Calculations on LiNbRhIn intermetallic (F4̄3m, No. 216) with DFT-PBEsol (remark: doubtful) yield a static dielectric constant κ of 40.6.
Calculations on HfTa₄W₅ intermetallic (P4/mmm, No. 123) with WC yield an electronic density of states near the Fermi level (within about 0.2 eV) of 0.895 states/eV per atom.
With MACE-MPA-0 (machine-learned potential), we obtain for calcium titanium hydride (CaTiH₄) (R3̄m, No. 166) an arithmetic mean of the Voigt and Reuss shear moduli of 44.93 GPa, a Young's modulus (Voigt–Reuss–Hill average) of 110.3 GPa, a C11 of 124.3 GPa, a C12 of 36.78 GPa, a C13 of 35.80 GPa and a C33 of 144.3 GPa.
Calculations on La₃In₂Ga intermetallic (P3̄m1, No. 164) ((112̄0) plane strained biaxially by +1.6%) with DFT-HSE06 yield an electronic density of states near the Fermi level (within about 0.2 eV) of 0.354 states/eV per atom, a ΔE vs. the undeformed cell of 5.059 meV/atom and a ⟨σ∥⟩ (tension positive) of 1.683 GPa.
Calculations on CoAg₂Cu₂ intermetallic (I4/mmm, No. 139) ((001) plane strained biaxially by +2%) with DFT-PBEsol yield a net magnetization of 0.29 μB/atom.
With DFT-HSE06, we obtain for palladium silicide (Pd₂Si₃) (P6₃/mmc, No. 194) a frequency of the lowest Γ-point optical mode (negative values denote imaginary frequencies) of -28.20 1/cm.
Calculations on face-centered cubic Pd with PET-OMat-S (machine-learned potential) yield a volume per atom of 15.3 Å3/atom. In the lab, Pd (Fm-3m) shows a volume of 14.71 Å³/atom (diffraction).
With rev-vdW-DF2, we obtain for SNF (P4̄2₁c, No. 114) (under 3 GPa) a strong optical absorption onset E_onset at 10 μm⁻¹ of 3.985 eV, a 589 nm reflectivity of 13.74 %, a n at 589 nm of 2.178, an imaginary refractive index (589 nm) of 0.000, a n at 193 nm of 1.894 and an imaginary refractive index (193 nm) of 0.587.